First-principles data

Ag6SbAsO8 [P23] / PBEsol+D3(BJ) (remark: doubtful: it includes the strain energy of another functional's geometry) / E_f: -0.49 eV/atom
RuCuAl4 [P4/mmm] / DFT-PBE (remark: doubtful: it includes the strain energy of another functional's geometry) / E_f: -0.25 eV/atom
ordered In0.5Al0.5P [P-4m2], neutral In vacancy (V_In), 32-atom supercell at -1% (001) epitaxial strain / DFT-PBEsol / theoretical largest energy gap near the Fermi level: 1.138 eV / theoretical E_gap (HOMO-LUMO): 0.000 eV; vs observed: In0.5Al0.5P (alloy, F-43m): smallest direct gap 2.61 eV (film, 6e+17 carriers per cm³, p-type cladding layer in laser structure, photoreflectance)
MgSnN2 [P-6m2], (11-20) surface, 5.6 Å film / DFT (LDA) (remark: doubtful) / work function: 5.12 eV
Ag6AlBi [Pmm2], Mg incorporated on the Al sublattice (Mg_Al), 1-in-4 replacement / MACE-MPA-0 (machine-learned potential) / ΔE_sub: -0.51 eV
CdIn2Se4 [I-42m] / DFT-PBEsol / theoretical bandgap: 0.66 eV; vs observed: CdIn2Se4 (phase not stated): band gap 1.55 eV (298 K)
YNbO4 [P2_1], (100) surface, 10.4 Å thick film / DFT (r2SCAN) / ionization energy: 7.11 eV
PtNiGe2 [Pmc2_1], (010) surface, 6.0 Å thick film / DFT-PBE / average DOS within approximately ±0.2 eV of the Fermi level: 0.604 states/eV per atom
BiSbSe3 [R3m], atomically thin sheet, 1 ML / hybrid DFT (HSE06) / theoretical bandgap: 1.21 eV
CsNiCl3 [P6_3/mmc] / DFT (LDA) / largest atomic spin magnetic moment: 1.391 Bohr magnetons; vs observed: ordered moment 1.1 μB (for Ni, neutron diffraction)
rock-salt NaCl [Fm-3m], (110) surface, 11.9 Å film / HSE06@PBE / theoretical bandgap: 5.66 eV; vs observed: bulk NaCl (Fm-3m): band gap 8.97 eV
WSSe [P-3m1], atomically thin sheet, 2-layer-thick film / PET-OMat-S+D3(BJ) (machine-learned potential) / energy of cleavage: 0.56 J/m^2
TaVN [P4/nmm], neutral V-on-Ta antisite, 24-atom cell / DFT (r2SCAN) / average DOS within approximately ±0.4 eV of the Fermi level: 0.492 states/eV per atom
AlAs, (110)-oriented film, ≈12-Å-thick layer / rSCAN / EA: 4.30 eV
alpha-cristobalite SiO2, neutral Si vacancy (V_Si), supercell size: 24 atoms / WC / total magnetic moment per cell: 4 Bohr magnetons / largest atomic spin magnetic moment: 0.913 Bohr magnetons
Heusler LiAg2In [Fm-3m], neutral Li vacancy, 32-atom cell, from the pure elements / PW91 / energy of formation: 1.60 eV
ordered Sn0.25Si0.25Ge0.5 [P3m1], Sb incorporated on the Sn sublattice (Sb_Sn), 1-in-9 replacement / DFT-PBE / average DOS within approximately ±0.4 eV of the Fermi level: 0.131 states/eV per atom
SbGaSe2Te [R3m] / PBE+D3(BJ) / average DOS within approximately ±0.2 eV of the Fermi level: 0.157 states/eV per atom
vacancy-ordered double perovskite Cs2HfCl6, Te incorporated on the Cl sublattice (Te_Cl), 1-in-24 replacement / DFT-PBE / unit cell dimension a: 10.80 angstrom / average distance from the impurity site to its closest neighbour: 2.896 angstrom / per-atom volume change ΔV/V_0: 2.213 %
PdSe2 [Pa-3] / DFT (LDA) / average DOS within approximately ±0.4 eV of the Fermi level: 0.584 states/eV per atom
Ga3As2Sb [Imm2], (100) surface, 6.2 Å thick film / HSE06@PBE / ionization energy: 5.15 eV
NbMoCN [P3m1] / SevenNet-0 (machine-learned potential) / incompressibility: 326 GPa
Sc2InN3 [C2/m], neutral Sc vacancy (V_Sc) (site 2 of 3), supercell size: 24 atoms / DFT-PBE / theoretical largest energy gap near the Fermi level: 1.642 eV / theoretical E_gap (HOMO-LUMO): 0.000 eV
rock-salt LiI, (001) surface, 11.8 Å thick film / LAK (remark: doubtful: it includes the strain energy of another functional's geometry) / specific surface energy: 0.09 J/m^2
Si3Se2O4 [C2], Sb incorporated on the Si sublattice (Sb_Si) (4-fold site), 1-in-9 replacement / PBE+D3(BJ) (remark: doubtful: it includes the strain energy of another functional's geometry) / ΔE_sub: 2.70 eV
Hf3Zr3SiC2N3 [Cm], (010) surface, 5.0 Å thick film / DFT-PBEsol / average DOS within approximately ±0.2 eV of the Fermi level: 0.394 states/eV per atom
CoNiI4 [C2/m], atomically thin sheet, 1 ML / rev-vdW-DF2 / theoretical bandgap: 0.00 eV
2H-VS2 / LDA (VWN) / theoretical bandgap: 0.00 eV
RhPd, (110)-oriented film, parent-cubic {100} orientation, thickness of about 8 Å, with replacement of the outermost palladium by iron / DFT-PBE / work function: 4.75 eV
D022-TiGa3 [I4/mmm], (100) surface, 5.6 Å thick film / DFT-PBEsol / average nearest-neighbour interatomic distance: 2.675 angstrom / film thickness measured between the outermost atomic centers: 3.895 angstrom / smallest interatomic separation: 2.633 angstrom
2H-TaS2 [P6_3/mmc], atomically thin sheet, 4-layer-thick film / r2SCAN+D3(BJ) / average nearest-neighbour interatomic distance: 2.466 angstrom / thickness between the outermost atoms: 21.27 angstrom / average spacing between adjacent layers: 6.055 angstrom
TaSTe [R3m], atomically thin sheet, 4-layer-thick film / optB86b-vdW (remark: doubtful) / work function: 5.05 eV